Simulation summary

pyrite-type nickel diarsenide / DFT (PBE) / unit-cell parameter a: 5.796 Å / D_calc: 7.113 g/cm^3 / avg. NN distance rNN: 2.406 Å / minimum nearest-neighbour distance: 2.406 Å; vs lab value: a = 5.77 Å (diffraction), density = 7.24 g/cm³ (pyrite, 298 K)
B3InP2Sb2(11-20) slab (R3m, rhombohedral), 3.7 Å thick film / HSE03 / calculated band-gap energy: 1.48 eV
Mg2SSe (R-3m, rhombohedral), Mg_i^× defect, periodic cell with 28 atoms / DFT (PBE) (remark: doubtful) / calculated highest occupied to lowest unoccupied eigenvalue gap: 0.116 eV
Ni2RuSi6(001) slab (Immm, orthorhombic), 5.8 Å thick film / DFT (PBE) / avg. NN distance rNN: 2.332 Å / z_max − z_min of the slab's atomic positions: 3.865 Å / minimum nearest-neighbour distance: 2.318 Å
WC-type zirconium monotelluride(11-20) slab, 7.6 Å thick film / DFT (PBE) / avg. NN distance rNN: 2.877 Å / z_max − z_min of the slab's atomic positions: 6.390 Å / minimum nearest-neighbour distance: 2.843 Å
InGaS2 (R3m), sheet, 1 layer / SCAN (remark: doubtful) / electron affinity: 4.48 eV
AsBi2Cl3Cs4 (Cm, monoclinic) / DFT (r2SCAN) / E_form: -1.21 eV per atom
TaNbCN (R3m), (11-20) surface, 4.7 Å film / DFT (PBE) / electron work function: 4.11 eV
Bi2GeTe4 (R-3m, rhombohedral), two-dimensional structure, 2 monolayers / rev-vdW-DF2 / electron affinity: 4.42 eV
W4SeS7 (R3m), sheet, 2 layers / DFT (r2SCAN) / calculated lowest direct band-gap energy E_dir: 1.849 eV
Ag3Cd(0001) slab (P63/mmc, hexagonal), 9.6 Å thick film / DFT (PBEsol) / surface energy γ: 0.90 J/m²
PbSbAsO6 (P312), (11-20) surface, 10.4 Å film / HSE06@PBE / electron affinity: 4.44 eV
insoluble anhydrite (calcium sulphate), (100)-oriented surface, 10.5 Å thick film / r2SCAN+D3(BJ)-ATM / ionization potential (IP): 7.76 eV
Sn3S2Se4 (P3m1), Br substituting for Se (site 4 of 4), 1 in 16 / PBE+D3(BJ) / unit-cell parameter a: 3.788 Å / unit-cell edge length c: 18.00 Å / avg. dopant–NN distance (3 neighbors): 2.892 Å / change in cell volume per atom: 0.358 %
B2 nickel monoaluminide(110) slab, 12.0 Å thick film / DFT (LDA) / electron work function: 4.97 eV; vs lab value: work function = 4.81 eV (CsCl structure (B2), (110) face, photoemission low-energy cutoff)
ClCu2I(010) slab (Pmc21, orthorhombic), 7.0 Å thick film / DFT (PBE) / avg. NN distance rNN: 2.376 Å / z_max − z_min of the slab's atomic positions: 3.730 Å / minimum nearest-neighbour distance: 2.245 Å